Calculated properties

AlGa3Te6 (space group R-3); SG4; volume 26.0 Å³ per atom
ZnSiO3 (space group Ibam), ε_[001] = -1%, uniaxial; PET-OMat-S (machine-learned potential); volume 14.4 Å³ per atom; vs experiment: unstrained ZnSiO3 (C2/c): volume 11.05 Å³/atom (diffraction)
GdTe2 (space group P4/nmm), ε_[001] = +1%, uniaxial; DFT-PBEsol; volume 28.5 Å³ per atom
Hf2SnV2Te10 (space group P-3m1); r2SCAN+rVV10; volume 29.3 Å³ per atom